* BeMg2Te2Se in Cm: PET-MAD-S 1.6 (machine-learned potential) lowest optical phonon frequency at Γ (imaginary shown as negative) 38.08 1/cm
* CrFePt2 in Pmma: DFT (PBEsol) (remark: doubtful) volume per atom 13 Å³/atom
* Ruddlesden–Popper Sr3V2O7, +3.6% uniaxial strain along [100]: PBEsol+DMFT largest long-lived d-shell local moment in the paramagnetic state 0.538 μB, largest unscreened (instantaneous) d-shell local moment 1.582 μB, mass enhancement m*/m 1.807
* CsCl-type scandium arsenide in Pm-3m, #221: DFT (PBEsol) volume per atom 19 Å³/atom; vs measured: ScAs (Fm-3m): volume = 20.39 Å³/atom (diffraction)
* L12 FePt3 in Pm-3m, +1.6% biaxial strain in the (001) plane, other dimensions held: DFT-LDA (remark: not the ground state; doubtful) MCA energy (positive for easy-axis anisotropy) -0.130 meV per atom, magnetocrystalline anisotropy constant K (K > 0 for an easy axis) -1.444 MJ/m³; vs measured: FePt3 (chemically disordered, Fm-3m): magnetic anisotropy constant = 0.006 MJ/m³ (film, uniaxial Ku, disordered by ion irradiation)
* Hf2Pt2Co2ZnGa in P-4m2, #115: DFT (PBEsol) magnetic moment 0.3 μB per atom
* C10H10O4S2 in P-1, #2: DFT (PBEsol) (remark: doubtful: it includes the strain energy of another functional's geometry) enthalpy of formation -0.4 eV per atom
* CdZn2Se3 in P3m1, #156: MACE-MPA-0 (machine-learned potential) enthalpy of formation -0.7 eV per atom
* Ti3ZrNb2GeSi2 in Amm2, #38: DFT (PBEsol) volume per atom 16 Å³/atom
* MgPbSe2 in P4/mmm: DFT (PBEsol) lowest optical phonon frequency at Γ (imaginary shown as negative) 44.68 1/cm
* FeMnCo2Pt8 in P-31m, #162: MACE-MPA-0 (machine-learned potential) bulk modulus 233 GPa
* Ga4Al3P3As4 in Imm2, #44: revTPSS CBM effective mass 0.31 m_e
* Mo6NiGa in Pm-3, #200: BEEF-vdW optical reflectivity at a wavelength of 589 nm 64.41 %, optical constant n at 589 nm 4.430, extinction coefficient at 589 nm 4.506, optical constant n at 193 nm 0.987, extinction coefficient at 193 nm 2.688
* Be2STe in I-42d, #122: MACE-MPA-0 (machine-learned potential) enthalpy of formation -0.6 eV per atom
* FePt2Ni in P4/mmm, -0.75% biaxial strain in the (001) plane: LDA (VWN) electronic density of states near the Fermi level (within about 0.2 eV) 1.015 states/eV per atom, mean magnitude of the group velocity on the Fermi surface 2.902 10⁵ m/s, spin polarization near E_F -56.04 %, highest spin moment of any atom 3.082 μB
* KRbCd2Rh2Cl12 in C2, #5: r2SCAN meta-GGA enthalpy of formation -1.3 eV per atom
* Sc2InAl2N5 in P-1: SevenNet-l3i5+D3(BJ) (machine-learned potential) Voigt–Reuss–Hill shear modulus 121.2 GPa, E_VRH 303.3 GPa, ν_H 0.252, longitudinal wave speed c_L in a polycrystal 8.385 km s⁻¹, isotropic aggregate V_S 4.829 km s⁻¹, Debye temperature from elastic constants 728.9 K
* VCu in P4/mmm, #123, on the lattice of VPt: r2SCAN meta-GGA electronic density of states near the Fermi level (within about 0.2 eV) 1.237 states/eV per atom, mean magnitude of the group velocity on the Fermi surface 3.324 10⁵ m/s
* Pd6PbSb in C2/m, #12, P4/mmm order: r2SCAN meta-GGA volume per atom 17 Å³/atom
* SnH3Cl in Cmc21, #36: rVV10 volume per atom 17 Å³/atom
* Cs2NbO3F in I4mm, #107: DFT (PBEsol) (remark: doubtful) CBM effective mass 0.43 m_e
* Y2CoMoO6 in R-3, #148: DFT (PBEsol) (remark: not the ground state) enthalpy of formation -2.4 eV per atom
* A15 V3Ir in Pm-3n, -1.2% biaxial strain in the (110) plane: r2SCAN meta-GGA strain energy per atom 5.889 meV per atom, average in-plane stress (σ_xx + σ_yy)/2 (tensile > 0) -5.718 GPa
* Sr2SnS3 in C2/m: DFT (PBEsol) volume per atom 26 Å³/atom